First-principles data

| Crystal | Space group | System | Method | Remark | Result | observed |
|---|---|---|---|---|---|---|
| HfVSi4 | Amm2 | +4.5% shear deformation between [100] and [010] | PBE | - | density of states within about 0.2 eV of the Fermi level 0.585 states/eV per atom; energy relative to the unstrained cell 9.245 meV/atom; shear stress 4.538 GPa | - |
| orthorhombic TiNiSi | - | biaxially strained by +1% in the (001) plane | LDA | - | volume 12.6 Å³/atom | unstrained TiNiSi (Pnma): volume = 13.19 Å³/atom (diffraction) |
| RbBiTe2 | P63/mmc | - | HSEsol | - | calculated smallest direct gap 1.831 eV | - |
| MnFePtNi | P4mm | - | MACE-MPA-0 (machine-learned potential) | - | volume 13.3 Å³/atom | - |
| Zr2CS MAX phase | P63/mmc | biaxially strained by +1.2% in the (11-20) plane | LDA | - | density of states within about 0.2 eV of the Fermi level 0.203 states/eV per atom | - |
| Mg4Fe6O13 | Fmm2 | - | r2SCAN | - | largest spin moment on one atom 3.960 μB | - |
| MnSe2O6 | P21/c | +1.5% uniaxial deformation along [001] | PBEsol | - | hole mass (harmonic mean over directions) 3.139 m_e; largest spin moment on one atom 2.674 μB; energy relative to the unstrained cell 0.339 meV/atom; uniaxial stress, positive in tension 0.669 GPa | - |
| HfNb3Si4 | Pmm2 | - | PBE | - | density 7.216 g/cm³; mean distance to the nearest neighbour 2.628 Å; lattice constant a 3.593 Å; lattice constant b 7.667 Å; lattice constant c 4.758 Å; mean distance from the Nb site to its 12 nearest neighbours 2.888 Å | - |
| MnSe | I-4m2 | - | TPSS | - | largest spin moment on one atom 4.156 μB | - |
| Cu2GaAlO4 | P-3m1 | -1% uniaxial deformation along [11-20] | PBEsol | - | mean electron effective mass 0.54 m_e | - |
| RuCo2NiSi8 | R3m | biaxially strained by +2.25% in the (0001) plane | PBE | - | strain normal to the (0001) plane -1.887 % | - |
| 4H-SiC | P63mc | +2.4% uniaxial deformation along [1-100] | PBEsol | without LO-TO splitting | highest zone-center phonon frequency 899 cm-1 | unstrained SiC (3-layer polytype, F-43m): highest zone-centre phonon = 795 cm⁻¹ (Raman) |